Simulation summary

1. ZrS2, sheet: HSEsol ionization potential 6.99 eV
2. face-centered cubic strontium: DFT-HSE06 (remark: doubtful: the step to a band edge, which was taken from another method's bands, may not hold here) computed E_g 0.00 eV; vs measured: band gap = 0 eV (a metal, no gap)